With HSE06 hybrid DFT, we obtain for Ga4 Ge1 Sb2 Se1 (space group I-4) a calculated minimum direct band gap of 0.89 eV and a calculated E_g (with SOC) of 0.72 eV.
With HSE06 hybrid DFT, we obtain for Sr2TaO3N (space group Immm) a calculated minimum direct band gap of 1.84 eV and a calculated E_g (with SOC) of 1.82 eV.
With HSE06 hybrid DFT, we obtain for Hg3 S2 Te1 (space group Cc) a calculated minimum direct band gap of 0.09 eV, a D_calc of 7.62 g/cm³ and a signed distance to the hull of all other phases (positive above) of 20 meV atom⁻¹.
Calculations on K1 Sb1 Zn1 (space group P63/mmc) with HSE06 hybrid DFT yield a calculated minimum direct band gap of 1.25 eV, a D_calc of 3.94 g/cm³ and a signed distance to the hull of all other phases (positive above) of -105 meV atom⁻¹.
Calculations on P2 Se3 (space group P21/c) with HSE06 hybrid DFT yield a calculated minimum direct band gap of 2.63 eV and a calculated E_g (with SOC) of 2.47 eV.
Calculations on HfTiO4 (space group P21212) with HSE06 hybrid DFT yield a calculated minimum direct band gap of 4.34 eV and a calculated E_g (with SOC) of 4.34 eV. As measured, HfTiO4 (orthorhombic, Pbcn) has an optical gap of 3.42 eV (nanostructure, nanocrystalline sputtered film, allowed indirect transition, optical transmission).
Calculations on chalcopyrite AgInS2 (space group I-42d) with r2SCAN meta-GGA yield a calculated minimum direct band gap of 0.82 eV. In the lab, it shows a band gap of 1.87 eV (chalcopyrite, 300 K).
Calculations on SnGe4O9 (space group C2) with HSE06 hybrid DFT yield a calculated minimum direct band gap of 4.79 eV.
With HSE06 hybrid DFT, we obtain for LiAl2Te3I (space group Cm) a calculated minimum direct band gap of 2.69 eV and a calculated E_g (with SOC) of 2.52 eV.
Calculations on K2Pt(CN)4 (space group Pccn) with HSE06 hybrid DFT yield a calculated minimum direct band gap of 2.61 eV and a calculated E_g (with SOC) of 2.45 eV.
With r2SCAN meta-GGA, we obtain for Ba2 Fe1 Ge2 O7 (space group P-421m) a calculated minimum direct band gap of 0.88 eV and a calculated E_g (with SOC) of 0.87 eV.
With r²SCANh, we obtain for Hg2 Te3 Zn1 (space group Cc) a calculated minimum direct band gap of 0.66 eV, a D_calc of 7.19 g/cm³ and a signed distance to the hull of all other phases (positive above) of 5 meV atom⁻¹.
With HSE06 hybrid DFT, we obtain for Mg3 Mo1 O6 (space group R3) a calculated minimum direct band gap of 4.02 eV.
Calculations on AgMg2AlSe4 (space group I-42m) with HSE06 hybrid DFT yield a calculated minimum direct band gap of 2.90 eV, a D_calc of 4.05 g/cm³ and a signed distance to the hull of all other phases (positive above) of -2 meV atom⁻¹.
Calculations on K1 O3 Sb1 (space group Fd-3m) with HSE06 hybrid DFT yield a calculated minimum direct band gap of 3.52 eV.
Calculations on wolframite-type MgMoO4 (space group P2/c) with r2SCAN meta-GGA yield a calculated minimum direct band gap of 2.96 eV. Experimentally, MgMoO4 (C2/m) has a band gap of 4.97 eV (single crystal, optical absorption edge).